| Crystal | Symmetry | Case | Method | Result | experiment |
|---|---|---|---|---|---|
| WC-type ruthenium monoboride | - | +3.6% biaxial strain in (11-20), no Poisson relaxation | PET-OMAD-S (machine-learned potential) | lowest zone-center optical phonon frequency (negative if imaginary) 483.8 cm-1 | - |
| Rb2ScGaBr6 | No. 148 | - | DFT-PBEsol | lowest zone-center optical phonon frequency (negative if imaginary) 10.38 cm-1; ⟨ε∞⟩ 4.106; directionally averaged long-wavelength refractive index 2.026; ne − no -0.032 | - |
| InGeBiS | No. 156 | - | rev-vdW-DF2 | lowest zone-center optical phonon frequency (negative if imaginary) 37.05 cm-1 | - |
| HfPd2P2 | P-3m1 | - | DFT-HSE06 | lowest zone-center optical phonon frequency (negative if imaginary) 106.0 cm-1 | - |
| K2TeBr4I2 | No. 87 | (001) in-plane biaxial strain of -3% | DFT-PBEsol | lowest zone-center optical phonon frequency (negative if imaginary) 19.00 cm-1; ⟨ε∞⟩ 4.963; directionally averaged long-wavelength refractive index 2.228; ne − no 0.181 | - |
| Sc2InN3 | No. 71 | (010) in-plane biaxial strain of -0.8% | DFT-r2SCAN | lowest zone-center optical phonon frequency (negative if imaginary) 148.0 cm-1; orientation-averaged phonon thermal conductivity at 300 K 17.08 W/(m·K); mean κ_lat of the monoisotopic crystal at T = 300 K 17.10 W/(m·K) | - |
| BaZrP2 | No. 166 | - | PET-OMAD-S (machine-learned potential) | lowest zone-center optical phonon frequency (negative if imaginary) 96.11 cm-1 | - |
| Ta2Nb2CN | No. 156 | (0001) in-plane biaxial strain of -2% | DFT-PBEsol | lowest zone-center optical phonon frequency (negative if imaginary) 75.34 cm-1 | - |
| vanadium pentasulfide | No. 11 | (001) in-plane biaxial strain of +1% | rVV10 | lowest zone-center optical phonon frequency (negative if imaginary) 51.79 cm-1 | - |
| Ca2Zn2SiAs | P-6m2 | - | PET-OMAD-S (machine-learned potential) | lowest zone-center optical phonon frequency (negative if imaginary) -40.51 cm-1 | - |
| Rb2AlH5 | No. 123 | - | HSE12 | lowest zone-center optical phonon frequency (negative if imaginary) 69.72 cm-1 | - |
| zircon-type hafnium silicate | - | under uniaxial strain of +0.5% in the [001] direction | DFT-PBEsol | lowest zone-center optical phonon frequency (negative if imaginary) 136.8 cm-1 | - |
| Cu2HgSiSeTe3 | Cm | -2.4% uniaxial strain along [100] | PET-OMAD-S (machine-learned potential) | lowest zone-center optical phonon frequency (negative if imaginary) 35.83 cm-1 | - |
| CaAgZnAl2 | No. 44 | - | DFT-PBEsol | lowest zone-center optical phonon frequency (negative if imaginary) 89.84 cm-1; electron-phonon interaction constant lambda 0.401; electron mean free path λ (300 K) 9.434 nm | - |
| cubic aluminum nitride | No. 216 | (001) in-plane biaxial strain of -3% | DFT-PBEsol | lowest zone-center optical phonon frequency (negative if imaginary) 666.6 cm-1; orientation-averaged phonon thermal conductivity at 300 K 328.1 W/(m·K); κL perpendicular to c at 300 K 321.0 W/(m·K); lattice thermal conductivity in the c direction at 300 K 342.4 W/(m·K); mean κ_lat of the monoisotopic crystal at T = 300 K 328.7 W/(m·K) | unstrained AlN (P63mc): thermal conductivity = 285 W/(m K) (300 K), thermal conductivity = 285 W/(m K) (295 K); unstrained AlN (wurtzite, P63mc): thermal conductivity = 2.5 W/(cm K) (single crystal, 300 K) |
| Ga3Al2N2Sb3 | I-4m2 | - | DFT-PBEsol | lowest zone-center optical phonon frequency (negative if imaginary) 27.82 cm-1 | - |